Simulation summary

Within optB88-vdW, fcc Ir (space group Fm-3m) is found to have a V/N of 14.7 Å³/atom. Experiment gives it a volume of 14.15 Å³/atom (diffraction).
MnFeCo (space group Fmm2, No. 42) was studied in MEAM (force field), where its V/N equals 11.7 Å³/atom.
Within rev-vdW-DF2, WSSe (space group P3m1, No. 156) is found to have a V/N of 19.2 Å³/atom.
Ca2NiMoO6 (space group Fm-3m, No. 225) was studied in GGA-PBEsol, where its V/N equals 11.4 Å³/atom.
TaVN2 (space group P-6, No. 174) (-1.5% uniaxial strain along [1-100]) was studied in SevenNet-0 (machine-learned potential), where its V/N equals 10.6 Å³/atom.
carborundum (SiC) (space group Pnnm, No. 58) was studied in GFN1-xTB (tight binding), where its V/N equals 11.6 Å³/atom. In experiments on SiC (27-layer polytype, R3m), the volume is 10.34 Å³/atom (diffraction).
CaHfAs2 (space group R-3m, No. 166) (-0.5% biaxial strain in the (0001) plane) was studied in rev-vdW-DF2, where its V/N equals 22.7 Å³/atom.
Ga2InBAs4 (space group Pm) (+3.6% biaxial strain in the (001) plane) was studied in GGA-PBEsol, where its V/N equals 22.6 Å³/atom.
Within GGA-PBEsol, Fe2CoPd (space group Cmmm, No. 65) (+2% biaxial strain in the (010) plane) is found to have a V/N of 12.2 Å³/atom.
Within r2SCAN meta-GGA, Ta2WMoSi8 (space group Cmm2) is found to have a V/N of 14.0 Å³/atom.
Within SCAN, B2 MgAg (space group Pm-3m) is found to have a V/N of 17.5 Å³/atom. In the lab, it shows a volume of 18.16 Å³/atom (diffraction).
ZrTiS4 (space group P-4m2) was studied in GGA-PBEsol, where its V/N equals 18.8 Å³/atom.
RbBe2BO3F2 (space group R32, No. 155) was studied in r2SCAN meta-GGA, where its V/N equals 12.5 Å³/atom. When RbBe2BO3F2 (R32) is measured, the volume is 12.53 Å³/atom (293 K, diffraction).
Within GGA-PBEsol, Sc2GaN3 (space group Pm, No. 6) is found to have a V/N of 13.3 Å³/atom.
Within GGA-PBEsol, TaNbSb2 (space group Cc, No. 9) is found to have a V/N of 20.7 Å³/atom.
Within GGA-PBE, alpha-trizinc divanadate is found to have a V/N of 11.6 Å³/atom.
B2NAs (space group P-6m2, No. 187) was studied in DFT-LDA, where its V/N equals 14.2 Å³/atom.
silicon(IV) selenide (SiSe2) (space group P42/mnm, No. 136) was studied in GGA-PBE, where its V/N equals 22.2 Å³/atom. Measurements on SiSe2 (Ibam) find a volume of 28.25 Å³/atom (diffraction).
Sn3Pb5Se7Te (space group Pm, No. 6) was studied in rev-vdW-DF2, where its V/N equals 29.3 Å³/atom.
Within DFT-LDA, TiMg (space group Pm-3m, No. 221) is found to have a V/N of 17.7 Å³/atom.
MoReSe4 (space group P-6m2) (at 2 GPa) was studied in optB88-vdW, where its V/N equals 20.6 Å³/atom.
AuBiTe2O8 (space group P2, No. 3) (at 12 GPa) was studied in SevenNet-0 (machine-learned potential), where its V/N equals 12.8 Å³/atom.
NaNbO3 (space group R3m) (+0.8% uniaxial strain along [0001]) was studied in GGA-PBEsol, where its V/N equals 12.4 Å³/atom. Experimentally, unstrained NaNbO3 (Pbcm) has a volume of 11.88 Å³/atom (diffraction).
Within PET-OMat-S+D3(BJ) (machine-learned potential), InGa3O6 (space group Cm, No. 8) (-1% uniaxial strain along [100]) is found to have a V/N of 11.6 Å³/atom.